- Ga3PAs2 (P3m1, #156): GGA-PBE calculated electronic band gap 0.48 eV
- In2PAs (P-4m2, #115): PBE0 calculated electronic band gap 1.12 eV
- K2Zn6O7 (potassium zinc oxide) (P42/mnm, #136), (100) in-plane biaxial strain of -0.75%: LDA calculated electronic band gap 0.76 eV
- intermetallic TaSn (P63/mmc, #194): rev-vdW-DF2 calculated electronic band gap 0.00 eV
- GaInSbP (R3m, #160): HSE calculated electronic band gap 0.00 eV
- Hf2TiS6 (hafnium titanium sulfide), sheet: GGA-PBEsol calculated electronic band gap 0.51 eV
- face-centered cubic Li, (111) in-plane biaxial strain of +1%: GGA-PBEsol calculated electronic band gap 0.00 eV; vs experiment: unstrained Li (bcc, Im-3m): band gap = 0 eV (a metal, no gap)
- PbZnS2 (lead zinc sulfide) (R-3m, #166), at a pressure of 2 GPa: PW91 (remark: doubtful: the gap is so narrow that the bands may be crossed or inverted) calculated electronic band gap 0.09 eV
- Hf2ZrTiO8 (hafnium zirconium titanium oxide) (I-42m, #121), uniaxial [100] strain of +0.8%: GGA-PBE calculated electronic band gap 3.30 eV
- PbHgTe2 (lead mercury telluride) (P3m1, #156): GGA-PBE calculated electronic band gap 0.25 eV
- intermetallic AgCuPdSn (R3m, #160), at a pressure of 6 GPa: GGA-PBEsol calculated electronic band gap 0.00 eV
- intermetallic BaAu2 (P6/mmm, #191): r²SCAN calculated electronic band gap 0.00 eV
- GeSi7 (Pmm2, #25): HSE06@PBE calculated electronic band gap 1.07 eV
- rock-salt PbTe (Fm-3m): LDA calculated electronic band gap 0.56 eV; vs experiment: band gap = 0.29 eV (powder, diffuse reflectance)
- MnNiP (P-62m): MS2 calculated electronic band gap 0.00 eV
- zinc-blende HgSe, (001) in-plane biaxial strain of +0.75%: LDA calculated electronic band gap 0.00 eV; vs experiment: unstrained HgSe (F-43m): band gap = 0.0 eV (zero-gap material)